DFT results

[PBEsol] Nb2GaP (space group R-3m), on the lattice of Zr2GaP: theoretical energy gap = 0.00 eV
[HISS] RuCu₈ (space group No. 139), 12 GPa: theoretical energy gap = 0.00 eV
[r²SCAN+D3(BJ)] Ca₂MgPAs (space group No. 36): theoretical energy gap = 1.70 eV
[DD-RSH-CAM] CaZrGeO₅ (space group No. 15), biaxially strained by +1.6% in the (001) plane: theoretical energy gap = 7.30 eV
[HISS] Lu2Pt2Al (space group C2/m): theoretical energy gap = 0.00 eV
[DD-r²SCANH] zinc cyanamide (space group No. 122), ε = -1.5% along [110], all other strain components zero: theoretical energy gap = 6.11 eV [experiment: unstrained ZnCN2 (I-42d): band gap 4.32 eV (indirect gap)]
[HISS] Mg₂OS (space group No. 59): theoretical energy gap = 4.98 eV
[SOGGA] SrSi2-type barium disilicide, biaxially strained by +2.4% in the (001) plane: theoretical energy gap = 0.00 eV [experiment: unstrained BaSi2 (orthorhombic BaSi2 type, Pnma): band gap 1.3 eV (300 K, indirect)]
[HSE06] Sr₂IrPtC₂ (space group No. 47): theoretical energy gap = 0.00 eV
[HSE06] BaSrInAsO₆ (space group No. 216): theoretical energy gap = 2.08 eV
[HISS] Pd2In3 (space group P-3m1), -2% uniaxial strain along [11-20]: theoretical energy gap = 0.00 eV
[HSE06] B₃P₂Sb (space group No. 44): theoretical energy gap = 1.20 eV
[PBEsol] Mg2Hf4CN (space group P-3m1): theoretical energy gap = 0.00 eV
[QSGW] CsGeP (space group P3m1): theoretical energy gap = 0.97 eV
[HSE06+D3(BJ)] Hf₂ZrS₄Te₂ (space group No. 156): theoretical energy gap = 0.00 eV
[PBEsol] Fe₂NiSn (space group No. 216): theoretical energy gap = 0.00 eV
[PBEsol] MgS (space group F-43m): theoretical energy gap = 3.33 eV
[revPBE0] Cu₂Ge₃O₈ (space group No. 12) (remark: not the ground state; doubtful: the step to a band edge, which was taken from another method's bands, may not hold here): theoretical energy gap = 4.22 eV
[HSE06] silicon carbide (space group No. 44): theoretical energy gap = 1.10 eV [experiment: SiC (phase not stated): band gap 2.3 eV (298 K, one of two polymorphs)]
[WC] ordered Ba₀.₂₅Sr₀.₇₅HfO₃ (space group No. 123), using the BaSr₃Ti₄O₁₂ cell parameters: theoretical energy gap = 3.76 eV
[rSCAN] Ti4GaGe (space group P4/mmm): theoretical energy gap = 0.00 eV
[HSE06] ordered Cd₀.₇₅Zn₀.₂₅S₀.₅Te₀.₅ (space group No. 160): theoretical energy gap = 0.96 eV
[LDA] MgB2GeN4 (space group I-42m), +1.2% uniaxial strain along [100]: theoretical energy gap = 3.12 eV
[revPBE0] InGa3As4 (space group Pm): theoretical energy gap = 1.51 eV [experiment: In0.25Ga0.75As (alloy, F-43m): band gap 1.18 eV (film, strained on GaAs, optical measurement)]
[TASK] Sc₃CoAu₂ (space group No. 123): theoretical energy gap = 0.00 eV
[HSE06+D3] CuS2Cl (space group C2221) (remark: doubtful: it relaxed to a cell whose proportions differ from the given one's by over 8%): theoretical energy gap = 1.36 eV
[rSCAN] MgAl₂Te₄ (space group No. 111): theoretical energy gap = 1.94 eV
[LDA] Mg₃TaN₃ (space group No. 63), biaxially strained by +1% in the (100) plane (remark: doubtful: the gap is so narrow that the bands may be crossed or inverted): theoretical energy gap = 0.07 eV
[rVV10] Mg₃Cu₂In (space group No. 123): theoretical energy gap = 0.00 eV
[MS2] BaMg₂AgGe (space group No. 107): theoretical energy gap = 0.00 eV
[rVV10] tin telluride (space group No. 62), biaxially strained by -2% in the (100) plane: theoretical energy gap = 0.00 eV [experiment: unstrained SnTe (rock salt): band gap 0.18 eV (300 K, direct)]
[mBJ] ZrSiN₂O (space group No. 9): theoretical energy gap = 4.20 eV